Computed values

Task: estimate the HISS result for neutral antisite S on the In sublattice (S_{In}) (next to 1 Ga and 3 Se) in a sheet of GaIn3Se3S (supercell of 32 atoms).
Answer: calculated maximum gap around the Fermi energy 1.494 eV, calculated energy gap between occupied and unoccupied states 1.494 eV, total magnetic moment per cell 1 Bohr magnetons and highest spin moment of any atom 0.566 Bohr magnetons

Task: estimate the HSE06 result for Sn substituting for As (site 2 of 5) in In4Al3P2As5 [P1] (1 in 10).
Answer: calculated maximum gap around the Fermi energy 0.574 eV and calculated energy gap between occupied and unoccupied states 0.000 eV

Task: estimate the HSE06 result for a neutral Al monovacancy (V_{Al}) (site 1 of 2) in AlGa2P3 [Cm] (supercell of 36 atoms) (remark: doubtful: the moment doesn't fit the electron count, so bands are partly filled on this k-mesh).
Answer: calculated maximum gap around the Fermi energy 1.358 eV, calculated energy gap between occupied and unoccupied states 0.000 eV, total magnetic moment per cell 1.5 Bohr magnetons and highest spin moment of any atom 0.394 Bohr magnetons

Task: estimate the rVV10 result for a substitutional Ge impurity at the Sb site (Ge_{Sb}) in ScNa2SbSe4 [P2/m] (on 1 of 4 sublattice sites).
Answer: calculated maximum gap around the Fermi energy 1.184 eV and calculated energy gap between occupied and unoccupied states 0.000 eV

Task: estimate the DSH result for a substitutional Pt impurity at the Sc site (Pt_{Sc}) in wolframite-type TaScO4 (x_Pt = 12.5%).
Answer: calculated maximum gap around the Fermi energy 3.301 eV, calculated energy gap between occupied and unoccupied states 3.301 eV, total magnetic moment per cell 1 Bohr magnetons and highest spin moment of any atom 0.633 Bohr magnetons

Task: estimate the HSE06 result for a substitutional S impurity at the O site (S_{O}) (5-fold site) in NbLaBa2O6 [C2/m] (on 1 of 24 sublattice sites).
Answer: calculated maximum gap around the Fermi energy 4.195 eV and calculated energy gap between occupied and unoccupied states 4.195 eV

Task: estimate the r2SCAN+SOC result for Hf substituting for In in InGaB2P4 [Amm2] (1 in 4).
Answer: calculated maximum gap around the Fermi energy 0.441 eV and calculated energy gap between occupied and unoccupied states 0.000 eV

Q: What does HSE06 give for CuInSi2O6 [R3] (remark: doubtful)?
A: The calculated maximum gap around the Fermi energy is 2.112 eV.

As measured, GeO2 (P42/mnm) has a band gap of 4.68 eV (rutile).
Task: estimate the CAM-B3LYP result for rutile GeO2 [P42/mnm].
Answer: calculated maximum gap around the Fermi energy 6.963 eV and calculated energy gap between occupied and unoccupied states 6.963 eV

Task: estimate the HSE06 result for AlGa4As3Sb2 [Cm].
Answer: calculated maximum gap around the Fermi energy 0.361 eV and calculated energy gap between occupied and unoccupied states 0.361 eV

Q: What does HSE06 give for a substitutional Co impurity at the Rh site (Co_{Rh}) in SnRhZrLi [F-43m] (on 1 of 8 sublattice sites)?
A: The calculated maximum gap around the Fermi energy is 1.598 eV and the calculated energy gap between occupied and unoccupied states is 1.598 eV.

Task: estimate the mTASK result for Te substituting for S (site 1 of 2) in Zn3S2Se [P63mc] (1 in 16).
Answer: calculated maximum gap around the Fermi energy 3.341 eV and calculated energy gap between occupied and unoccupied states 3.341 eV

When Ag3PS4 (Pmn21) is measured, the optical gap is 2.43 eV (at room temperature, by diffuse reflectance).
Q: What does TPSSh give for Ag3PS4 [Pmn2_1]?
A: The calculated maximum gap around the Fermi energy is 1.992 eV and the calculated energy gap between occupied and unoccupied states is 1.992 eV.

Task: estimate the HSE06 result for a substitutional Fe impurity at the Sc site (Fe_{Sc}) in Sc4C3 [I-43d] (on 1 of 16 sublattice sites) (remark: doubtful: the moment doesn't fit the electron count, so bands are partly filled on this k-mesh).
Answer: calculated maximum gap around the Fermi energy 0.419 eV, calculated energy gap between occupied and unoccupied states 0.000 eV, total magnetic moment per cell 3.25 Bohr magnetons and highest spin moment of any atom 2.795 Bohr magnetons

Q: What does r2SCAN+SOC give for AlGa7N6P2 [Cm]?
A: The calculated maximum gap around the Fermi energy is 0.234 eV and the calculated energy gap between occupied and unoccupied states is 0.234 eV.

Task: estimate the HSE06 result for Na2YAgI6 [R3].
Answer: calculated maximum gap around the Fermi energy 4.138 eV and calculated energy gap between occupied and unoccupied states 4.138 eV